Q: What does DFT-LDA give for CuSn3 (C2/m)?
A: The volume is 22.2 Å³ per atom.

When SZn (phase not stated) is measured, the electronic permittivity is 5.2. When SZn (wurtzite, P63mc) is measured, the size of the birefringence is 0.004 (single crystal, at 1400 nm). When SZn (zincblende, F-43m) is measured, the refractive index is 2.25 (at 10600 nm).
Task: estimate the GGA-PBEsol result for 4H-SZn (P6_3mc).
Answer: lowest optical phonon at the zone centre (negative if imaginary) 55.42 cm⁻¹, mean electronic relative permittivity 6.029, long-wavelength refractive index (mean over directions) 2.455 and birefringence (extraordinary less ordinary index) 0.012

Task: estimate the DFT-LDA result for CsGaSeTe (Pmm2).
Answer: density of states within about 0.2 eV of the Fermi level 0.170 states/eV per atom and mean Fermi velocity 3.176 10⁵ m/s

Task: estimate the DFT-LDA result for Ni2PdPt (R3m) (constrained to the FePdNi2 lattice).
Answer: net magnetic moment 0.43 μB per atom

Task: estimate the GGA-PBE result for Ba3AsPO8 (R3m).
Answer: hole mass (harmonic mean over directions) 2.774 m_e

Task: estimate the HSE06@PBE result for Hf3O8Sn (Amm2).
Answer: computed smallest direct gap 4.934 eV

Q: What does GGA-PBEsol give for O2Tc (P4_2/mnm)?
A: The density of states within about 0.2 eV of the Fermi level is 0.628 states/eV per atom and the energy relative to the P21/c structure is 46.87 meV/atom.

Q: What does MACE-MPA-0 (machine-learned potential) give for Ta3Nb3Pb2 (R32)?
A: The elastic constant C44 is 64.16 GPa.

Q: What does r²SCAN give for Al2InN3 (Cmc2_1) ([001] axis strained uniaxially by -0.75%)?
A: The computed band gap is 2.01 eV.

Q: What does MS2 give for TiNbVN3 (P-6m2) (P-6m2 order with 14% unlike pairs)?
A: The density of states within about 0.4 eV of the Fermi level is 0.452 states/eV per atom.

Q: What does GGA-PBEsol give for LaO6Sr2Ta (Pmm2)?
A: The formation energy is -3.04 eV per atom.

When CuInTe2 (I-42d) is measured, the volume is 29.33 Å³/atom (diffraction).
Q: What does optB88-vdW give for chalcopyrite CuInTe2?
A: The volume is 31.1 Å³ per atom.

Q: What does GW (G0W0 from PBE) give for K2S (Fm-3m)?
A: The computed smallest direct gap is 4.602 eV.

In the lab, CTi (Fm-3m) shows a shear modulus of 193.1 GPa. In the lab, CTi (cubic, Fm-3m) shows a Young's modulus of 460 GPa.
Q: What does RPBE give for CTi (P6_3/mmc)?
A: The density of states within about 0.2 eV of the Fermi level is 0.119 states/eV per atom, the shear modulus (Hill average) is 78.13 GPa, the Young's modulus (Hill average) is 205.7 GPa, the elastic constant C11 is 244.0 GPa, the elastic constant C12 is 190.0 GPa and the elastic constant C13 is 84.94 GPa.

Task: estimate the r²SCAN result for O7PbV3 (P2_1/m).
Answer: net magnetic moment 0.27 μB per atom

Q: What does PBE+D3(BJ) give for Hf3S8V (P2/m) ([010] axis strained uniaxially by +1%)?
A: The net magnetic moment is 0.08 μB per atom.

Task: estimate the GGA-PBE result for Ruddlesden–Popper O10Sr4V3 (-0.5% isotropic strain within the (001) plane).
Answer: lattice constant a 3.831 Å, lattice constant c 28.35 Å, density 5.293 g/cm³, mean distance to the nearest neighbour 2.093 Å, shortest distance from O to its first shell of neighbours 1.916 Å and longest distance from O to its first shell of neighbours 1.992 Å

Q: What does r2SCAN+D3(BJ) give for Mo3S8Ta (Imm2) (+3% isotropic strain within the (010) plane)?
A: The density of states within about 0.4 eV of the Fermi level is 0.239 states/eV per atom, the energy relative to the unstrained cell is 26.56 meV/atom and the mean in-plane stress, positive in tension is 7.656 GPa.

Task: estimate the PET-OMAD-S (machine-learned potential) result for HgSr3 (Fm-3m).
Answer: volume 37.3 Å³ per atom

Q: What does EAM (force field) give for hcp Ag (P63/mmc) (-1.2% biaxial strain in the (10-10) plane)?
A: The energy relative to the unstrained cell is 2.517 meV/atom and the mean in-plane stress, positive in tension is -1.997 GPa.

Q: What does GGA-PBEsol give for Ca5CdO6 (Cm)?
A: The mean electron effective mass is 0.42 electron masses.

Task: estimate the WC result for a 2D sheet of Sb2SeTe2 (uniaxial strain εxx = -1.5%, x ∥ shortest lattice vector) (remark: doubtful).
Answer: electron affinity 4.00 eV

Q: What does PET-OMat-S (machine-learned potential) give for CaCo4Si4Zr (C2/m)?
A: The shear modulus (Hill average) is 90.50 GPa and the Young's modulus (Hill average) is 225.2 GPa.

Q: What does GW (G0W0 from PBE) give for AgCl2Na (P4/mmm)?
A: The computed smallest direct gap is 5.231 eV.

Task: estimate the PBEsol+D3(BJ) result for Cu2S3Sn (Cm) (Cm-ordered) (remark: doubtful: it includes the strain energy of another functional's geometry).
Answer: energy relative to the Cc order 59.71 meV/atom

Task: estimate the HSE06@PBE result for Li8O6Zr (R-3) (shear strain of +3.6% between the [11-20] and [1-100] directions).
Answer: computed band gap 6.95 eV

Task: estimate the PET-OMat-S (machine-learned potential) result for Cu2GaAlS4 (I-4).
Answer: formation energy -0.70 eV per atom

Q: What does MACE-MPA-0 (machine-learned potential) give for MoRe3 (P-6m2)?
A: The formation energy is 0.12 eV per atom.

As measured, O3V2 (R-3c) at ambient pressure has an ordered moment of 1.2 μB (for V).
Q: What does GGA-PBEsol give for karelianite (O3V2) (at 15 GPa) (remark: doubtful)?
A: The largest spin moment on one atom is 0.967 μB.

Q: What does r²SCAN give for Ag9AuInSn (P4mm)?
A: The lattice constant a is 4.216 Å, the lattice constant c is 12.28 Å, the density is 10.66 g/cm³, the mean distance to the nearest neighbour is 2.921 Å, the shortest distance from Sn to its first shell of neighbours is 2.962 Å and the longest distance from Sn to its first shell of neighbours is 2.990 Å.

Task: estimate the RPBE result for ordered Zr0.5Ti0.5GeSi (P2) (+1% isotropic strain within the (001) plane).
Answer: density of states within about 0.4 eV of the Fermi level 0.377 states/eV per atom

Task: estimate the HSE06@PBE result for B6P (R-3m) (at 3 GPa).
Answer: computed smallest direct gap 3.489 eV